1. iridium (Ir): PET-OMat-S (machine-learned potential) bulk modulus 334 GPa [lab value: bulk modulus = 383 GPa (fcc, powder, 300 K, diamond-anvil cell x-ray diffraction)]
2. Na$_2$SbNbO$_6$ (R$\bar{3}$): DFT (PBEsol) bulk modulus 147 GPa